Simulation summary

We ran DFT-PBE on PtCuIrRu [P4mm] and found that its cell volume per atom is 14 A^3/atom.

When ordered PbTe0.75Se0.25 [Pm-3m] (-1% uniaxial strain along [110]) is calculated with DFT-PBEsol, the cell volume per atom is 32 A^3/atom.

We ran CHGNet 0.3.0 (machine-learned potential) on ordered CuIn0.5Ga0.5Se2 [I-4] (-3% biaxial strain in the (001) plane) and found that its cell volume per atom is 24 A^3/atom.

When ZnMgNI [R3m] is calculated with PBE+D3(BJ), the cell volume per atom is 17 A^3/atom.

We ran AM05 on Ru2WTi [P4/mmm] and found that its cell volume per atom is 14 A^3/atom.

We ran MACE-MPA-0 (machine-learned potential) on Pd5Pt3Ge8 [Pm] and found that its cell volume per atom is 17 A^3/atom.

We ran DFT-PBEsol on ordered Ga0.25Sc0.75N [P-6m2] and found that its cell volume per atom is 13 A^3/atom.

When Zn3SnO4 [P3m1] is calculated with DFT-PBEsol, the cell volume per atom is 13 A^3/atom.

When HfSnTe4 [I-4] (-2.4% biaxial strain in the (001) plane) is calculated with DFT-PBE, the cell volume per atom is 40 A^3/atom.

When CZTS [I-42m] is calculated with MACE-MPA-0 (machine-learned potential), the cell volume per atom is 20 A^3/atom. Experiment gives Cu2ZnSnS4 (I-4) a volume of 20.02 Å³/atom (293 K, diffraction).

We ran DFT-PBEsol on InVLu [Fmm2] (-0.75% biaxial strain in the (010) plane) and found that its cell volume per atom is 20 A^3/atom.

When ordered PbZr0.5Ti0.5O3 [P4mm] (+2.4% biaxial strain in the (001) plane) is calculated with DFT-r2SCAN, the cell volume per atom is 14 A^3/atom.

When Ni7Pt [Fm-3m] is calculated with MACE-MPA-0 (machine-learned potential), the cell volume per atom is 12 A^3/atom.

When Ti6BSi2 [P-62m] is calculated with DFT-PBE, the cell volume per atom is 15 A^3/atom. When Ti6BSi2 (P-62m) is measured, the volume is 14.86 Å³/atom (diffraction).

We ran PET-OMAD-S (machine-learned potential) on InGa3Al2P6 [P-4m2] and found that its cell volume per atom is 21 A^3/atom.

When FeCo2Pd [P-6m2] is calculated with EAM (force field), the cell volume per atom is 12 A^3/atom.

We ran PBE+D3(BJ) on NiO2 [R-3m] and found that its cell volume per atom is 11 A^3/atom.

When ordered Hf0.5Ti0.5SiO4 [Immm] is calculated with DFT-PBEsol, the cell volume per atom is 10 A^3/atom.

We ran Tersoff (force field) on ordered Si0.5Ge0.5 [P3m1] and found that its cell volume per atom is 21 A^3/atom.

We ran DFT (LDA) on InKBr2 [P-3m1] and found that its cell volume per atom is 33 A^3/atom.

We ran AM05 on Ga2ScTaBe2 [P-3m1] (at 4 GPa) and found that its cell volume per atom is 14 A^3/atom.

We ran DFT-PBEsol on Cu6RhIr [P-6m2] (+0.8% biaxial strain in the (0001) plane) and found that its cell volume per atom is 12 A^3/atom.

We ran SevenNet-l3i5 (machine-learned potential) on AlGaNP [P3m1] and found that its cell volume per atom is 15 A^3/atom.

When Al3YO6 [C2/m] is calculated with MACE-MPA-0 (machine-learned potential), the cell volume per atom is 12 A^3/atom.

When ordered Hf0.4Zr0.2Ti0.4N [R3m] (-1.5% biaxial strain in the (0001) plane) is calculated with PET-OMat-S (machine-learned potential), the cell volume per atom is 11 A^3/atom.

We ran MACE-MPA-0 (machine-learned potential) on Cd2InPO2 [I4/mmm] and found that its cell volume per atom is 18 A^3/atom.

We ran optB88-vdW on Bi2PbTe4 [I-4m2] (at 6 GPa) and found that its cell volume per atom is 33 A^3/atom.

When W3MoO12 [I4mm] is calculated with DFT-r2SCAN, the cell volume per atom is 14 A^3/atom.

We ran DFT-PBEsol on Pt5Lu [P6/mmm] and found that its cell volume per atom is 18 A^3/atom.

We ran PET-MAD-S 1.6 (machine-learned potential) on InGaAs2 [Cm] (-2% biaxial strain in the (001) plane) and found that its cell volume per atom is 25 A^3/atom.

We ran DFT-PBE on cubic PbTiO3 [Pm-3m] and found that its cell volume per atom is 12 A^3/atom. Measurements on PbTiO3 (P4mm) find a volume of 12.68 Å³/atom (298 K, diffraction).

We ran rev-vdW-DF2 on GeBi3SbTe7 [P3m1] (-1.2% uniaxial strain along [11-20]) and found that its cell volume per atom is 33 A^3/atom.